At the DFT (LDA) level, Hg2STe (R3m) (on the lattice of Cd2STe) shows an electronic density of states near the Fermi level (within about 0.2 eV) of 0.083 states/eV per atom, an isotropic shear modulus μ (Hill approximation) of 12.29 GPa, a Hill Young's modulus E<sub>H</sub> of 34.38 GPa, a C<sub>11</sub> of 78.82 GPa, a C<sub>12</sub> of 45.74 GPa and a C<sub>13</sub> of 43.15 GPa.

At the DFT-PBE level, orthorhombic SiSn (Pmma) (remark: doubtful: the k-mesh, or the interpolation on it, may be too coarse) shows an electronic density of states near the Fermi level (within about 0.2 eV) of 0.384 states/eV per atom and an average band velocity magnitude at E<sub>F</sub> of 10.11 10⁵ m/s.

At the DFT-PBE level, an isolated sheet of MoReSe<sub>3</sub>S (uniaxial ε = +2.4% along the shortest lattice translation) shows an electronic density of states near the Fermi level (within about 0.2 eV) of 0.542 states/eV per atom.

At the revPBE level, orthorhombic PbSi<sub>3</sub>C<sub>2</sub>Ge<sub>2</sub> (Cmm2) (-2% uniaxial deformation along [001]) shows an electronic density of states near the Fermi level (within about 0.2 eV) of 0.265 states/eV per atom.

According to DFT-PBE, tetragonal Fe<sub>2</sub>Co<sub>3</sub>Pt<sub>3</sub> (P-4m2) (+1.2% uniaxial deformation along [001]) has an electronic density of states near the Fermi level (within about 0.2 eV) of 0.827 states/eV per atom, a spin polarization ratio near the Fermi energy of -57.76 %, a maximum local spin moment of 2.992 μ_B, an E<sub>strain</sub> of 0.919 meV per atom and a longitudinal stress in uniaxial tension (+) or compression (−) of 1.890 GPa.

At the DFT-r2SCAN level, hexagonal rhenium(VI) oxide (ReO<sub>3</sub>) (P6<sub>3</sub>22) (under biaxial strain of +3% in the (0001) plane) shows an electronic density of states near the Fermi level (within about 0.2 eV) of 0.211 states/eV per atom, an E<sub>strain</sub> of 20.18 meV per atom and an average in-plane normal stress (+ tensile, − compressive) of 9.417 GPa.

At the rSCAN level, rock-salt zirconium mononitride (-0.8% uniaxial deformation along [001]) shows an electronic density of states near the Fermi level (within about 0.2 eV) of 0.317 states/eV per atom, an average band velocity magnitude at E<sub>F</sub> of 10.59 10⁵ m/s, an E<sub>strain</sub> of 1.349 meV per atom and a longitudinal stress in uniaxial tension (+) or compression (−) of -4.343 GPa.

As measured, Mn2P (P-62m) has an ordered moment of 0.84 μB (for Mn, the largest, on two thirds of the pyramidal Mn, by neutron diffraction, on a polycrystal). According to DFT-PBEsol, hexagonal dimanganese phosphide (Mn<sub>2</sub>P) (P-62m) has an electronic density of states near the Fermi level (within about 0.2 eV) of 0.897 states/eV per atom, a spin polarization ratio near the Fermi energy of 45.53 % and a maximum local spin moment of 2.561 μ_B.